formula, space group, functional, result, expt.
B-Ta2O5, C2/c, r2SCAN meta-GGA, volume 12.0 Å³ per atom, Ta2O5 (Pmmm): volume = 12.73 Å³/atom (diffraction)
EuY₃In₄, No. 139, r2SCAN meta-GGA, largest atomic moment 6.93 μB; magnetisation 0.00 T; size of the spin polarisation at Fermi level 0.0 %; lead of parallel spins over the best other order -21 meV per magnetic atom, -